DFT results

| Formula | Space group | Case | Functional | Remark | Work function [eV] | lab value |
|---|---|---|---|---|---|---|
| B20 RuGe(001) surface | P2_13 | 7.3 Å thick | TPSS | - | 4.6 | - |
| ZrB2 | - | (11-20) film, about 9 Å thick, with Ti for the outermost Zr | r2SCAN+rVV10 | - | 4.6 | - |
| In2SeS | - | Sb substituting for Se in a sheet, 25% Sb | GGA-PBE | doubtful | 5.8 | - |
| YB12 | Fm-3m | (001) surface, 3.7 Å film | r²SCAN | - | 6.0 | YB12 (Fm-3m): work function = 4.59 eV (298 K) |
| ordered W0.5Mo0.5Si2(100) surface | C2/m | 15.6 Å thick | DFT-LDA | - | 4.7 | - |
| MnCoSi | Pnma | (010) surface, 5.3 Å film | DFT-LDA | - | 5.0 | - |
| SnGaTe2(110) surface | P4/mmm | 6.1 Å thick | GGA-PBEsol | - | 4.3 | - |
| HfTaNbC3 | I4mm | (110) surface, 4.5 Å film | GGA-PBEsol | - | 3.3 | - |
| Al | Fm-3m | (110) surface, 5.7 Å film | r²SCAN | - | 4.2 | work function = 4.3 eV (fcc, (110) face, ultraviolet photoemission) |
| Ti2Hf(100) surface | C2/m | 9.7 Å thick | r²SCAN | - | 4.4 | - |
| Hf3C2N(001) surface | I4/mmm | 13.7 Å thick | GGA-PBE | - | 3.1 | - |
| Al4CuPt(110) surface | Cmme | 6.6 Å thick | r2SCAN+rVV10 | - | 4.6 | - |
| ScLa3Ge3(11-20) surface | P-6m2 | 4.7 Å thick | vdW-DF2 | - | 2.5 | - |
| ordered Hf0.5Ti0.5Si(100) surface | Pmn2_1 | 3.7 Å thick | PW91 | - | 4.2 | - |
| theta-CuAl2(101) surface | I4/mcm | 11.3 Å thick | DFT-LDA | - | 4.7 | - |
| In2Mg | - | (010) surface slab, ~9 Å thick ({001} of the parent tetragonal lattice), outermost In replaced by Al | DFT-LDA | doubtful | 3.9 | - |